compound  symmetry  case  lab value  theory  remark  result
MgAgZn2Se4  Ama2  -  -  DFT-PBEsol  -  density of electronic states g(E) within roughly 0.4 eV on either side of the Fermi level 0.380 states/eV per atom; energy difference ΔE with respect to the I-42m ordered configuration -12.46 meV atom⁻¹
SrTl2MoWO8  R3m  -  -  GAM  doubtful: it includes the strain energy of another functional's geometry  formation enthalpy -1.83 eV atom⁻¹
YFe2CoC  P4/mmm  -  -  r2SCAN+rVV10  -  calculated band gap E_g 0.00 eV
CH2ClI  Pna21  (001)-plane biaxial strain: +0.5%  unstrained CH2ClI (Pna21): volume = 20.71 Å³/atom (180 K, diffraction)  r2SCAN+D3(BJ)  -  cell volume per atom 19.9 Å3/atom
Sc3AlIn2F14  Imm2  -  -  DFT-r2SCAN  -  hole eff. mass (directional harmonic avg.) 2.857 m₀; optical transition energy (median) 8.874 eV
Ni2TeSe6  P-31m  -  -  AM05  -  density of electronic states g(E) within roughly 0.2 eV on either side of the Fermi level 0.523 states/eV per atom
MnPdP  Pmmn  ↑↑↓↓ spin order  -  DFT-HSE06  -  magnetization M 0.00 μB/atom
CdMg4S2Se3  Imm2  -  -  PET-OMAD-S (machine-learned potential)  -  lowest q = 0 optical phonon frequency ν_opt (minus sign if imaginary) 39.48 1/cm
BaP2O6  C2/c  -  -  DFT-r2SCAN  -  hole eff. mass (directional harmonic avg.) 2.488 m₀
Hf2TaTiCr8  P-4m2  -  -  AM05  -  formation enthalpy -0.11 eV atom⁻¹
V2FeIr3  Cmmm  -  -  TM  doubtful: it includes the strain energy of another functional's geometry  formation enthalpy -0.41 eV atom⁻¹
Mg2SnSiN4  I-42m  -  -  DFT-r2SCAN  -  average electron effective mass 0.25 m₀